Computed values

GeBi₂Te₄, sheet, in-plane uniaxial ε = -1%, ⊥ shortest lattice translation by revPBE (remark: doubtful) => CBM depth below vacuum 4.2 eV
ordered SnTe₀.₅Se₀.₅, sheet by DFT (PBE) => CBM depth below vacuum 3.4 eV
GeSi3O8 (space group Pmmm) by DFT (PBEsol) => hole eff. mass (directional harmonic avg.) 1.248 m_e
H₂SO₃ (space group P1, No. 1) by rev-vdW-DF2 => electron band mass 1.51 m_e
Mg₂Si (space group Fm3̄m, No. 225) by PET-MAD-S 1.6+D3(BJ) (machine-learned potential) => B_0 63 GPa; vs experimental value: bulk modulus 57 GPa
ordered InTe₀.₅Se₀.₅, sheet by GLLB-SC => calculated bandgap 2.1 eV
Zr₂Rh (space group I4/mcm, No. 140), (001) plane strained biaxially by -2.25%, remaining dimensions unchanged by DFT (r2SCAN) => electronic density of states near the Fermi level (within about 0.2 eV) 1.208 states/eV per atom, energy difference ΔE with respect to the unstrained lattice 21.43 meV atom⁻¹, mean in-plane stress σ_∥ (positive = tensile) -8.104 GPa
Ru2FeSn (space group Fm-3m) by DFT (PBE) => electronic density of states near the Fermi level (within about 0.2 eV) 0.556 states/eV per atom, mean carrier speed at the Fermi energy 3.685 10⁵ m/s, electron spin polarization in an energy window around E_F 58.09 %, maximum local spin moment 3.106 Bohr magnetons; vs experimental value: ordered moment 3.16 μB (for Fe, at 15 K, by neutron diffraction, on a powder)